| crystal | space group | case | theory | remark | atomic volume [Å³ per atom] | experiment |
|---|---|---|---|---|---|---|
| WMoO6 | Pc | - | GGA-PBE | - | 14.4 | - |
| 1T-NiTe2 | P-3m1, no. 164 | - | rev-vdW-DF2 | - | 22.6 | volume 22.94 Å³/atom (diffraction) |
| YSc3InN5 | Imm2 | - | MACE-MPA-0 (machine-learned potential) | - | 12.5 | - |
| Bi2TiAlO6 | P4/mmm, no. 123 | pressure: 6 GPa | GGA-PBE | - | 11.4 | - |
| B2NAs | Cm, no. 8 | - | GGA-PBE | - | 10.9 | - |
| W2MoO9 | Cmmm, no. 65 | (001) in-plane biaxial strain of +1.6% | PET-OMAD-S (machine-learned potential) | - | 15.5 | - |
| K3Au3Sb2 | R-3m | - | MACE-MPA-0 (machine-learned potential) | - | 32.0 | volume 29.83 Å³/atom (diffraction) |
| K4CuAlF8 | C2/m | -3% biaxial strain in the (001) plane | PET-OMat-S (machine-learned potential) | - | 15.9 | - |
| InAlPAs | Pm, no. 6 | ε_[010] = +3%, uniaxial | PET-OMAD-S+D3(BJ) (machine-learned potential) | - | 23.6 | - |
| Ga7P4Sb3 | Cm, no. 8 | (001) in-plane biaxial strain of -1.5% | PET-MAD-S 1.6 (machine-learned potential) | - | 23.1 | - |
| RbO | Fm-3m, no. 225 | - | LDA | - | 19.7 | - |
| Hf3NbO8 | P-4m2, no. 115 | (001) in-plane biaxial strain of +1% | PET-OMat-S (machine-learned potential) | - | 11.4 | - |
| wurtzite GaN | P63mc | - | GGA-PBEsol | - | 11.5 | volume 11.52 Å³/atom (diffraction) |
| AlP | P63/mmc | at 3 GPa | GFN1-xTB (tight binding) | - | 22.8 | - |
| Sr2ZrTiO6 | I4/m, no. 87 | pressure: 2 GPa | GGA-PBE | - | 13.0 | - |
| HgBr | P63mc, no. 186 | - | r2SCAN+D3(BJ) | doubtful | 31.3 | HgBr (I4/mmm): volume 30.00 Å³/atom (diffraction) |
| AuSbPBr | P3m1, no. 156 | pressure: 1 GPa | r2SCAN+D4 | - | 25.3 | - |
| BaSrZr2O6 | Amm2, no. 38 | - | PET-MAD-S 1.6+D3(BJ) (machine-learned potential) | - | 14.3 | - |
| Pb2HfTiO6 | Pmm2, no. 25 | (001) in-plane biaxial strain of +0.8% | MACE-MPA-0 (machine-learned potential) | - | 14.0 | - |
| In2GaAlN4 | Cm, no. 8 | - | PET-OMat-S (machine-learned potential) | - | 13.5 | - |
| Mg3SbBi | P3m1, no. 156 | (0001) in-plane biaxial strain of +1.6% | GGA-PBE | - | 28.7 | - |
| HfTiTa2Si8 | Pm, no. 6 | (001) in-plane biaxial strain of -2.4% | GGA-PBE | - | 14.8 | - |
| RuCoAl2 | I4/mmm, no. 139 | - | PET-OMat-S (machine-learned potential) | - | 12.7 | - |
| C15 ScAl2 | - | - | GGA-PBEsol | - | 17.8 | - |